Computed values

Fe₂SrO₄ (#14) / r2SCAN+U / net moment 0.00 μB per atom
MnB (Cmcm) / r2SCAN / net moment 1.04 μB per atom [experimental value: saturation moment per atom 0.77 μB (10 K, vibrating-sample magnetometry)]
Fe₂Sr₃O₆ (#167) / r2SCAN+U / net moment 0.00 μB per atom
TaPdF₆ (#139) / r2SCAN / net moment 0.12 μB per atom
La₈Ge₅Bi (#82) / r2SCAN / net moment 0.00 μB per atom
PdCuK₂F₆ (#139) / r2SCAN+U / net moment 0.00 μB per atom
KTlPuBr6 (P-31c) / r2SCAN+U / net moment 0.44 μB per atom
MgMn₃O₁₃P₃ (#11) / r2SCAN+U / net moment 0.00 μB per atom
IrAgKF₆ (#149) / r2SCAN / net moment 0.00 μB per atom
Pt₂FeK₂O₆ (#12) / r2SCAN+U / net moment 0.00 μB per atom
double perovskite ReFeMn₂O₆ / r2SCAN+U / net moment 0.00 μB per atom [experimental value: saturation moment per atom 0.5 μB (magnetisation)]
Al₉Fe₃Si (#194) / r2SCAN / net moment 0.00 μB per atom